Crystal & Symmetry & System & Theory & Atomic volume [Å³/atom] & measured \\
\hline
Cu$_{2}$Br$_{3}$ & R-3c & - & DFT-PBEsol & 20.8 & - \\
Mg2SiO4 & P-3m1 & -1.5% biaxial strain in the (10-10) plane & DFT-PBEsol & 10.3 & unstrained Mg2SiO4 (Pnma): volume = 10.34 Å³/atom (diffraction) \\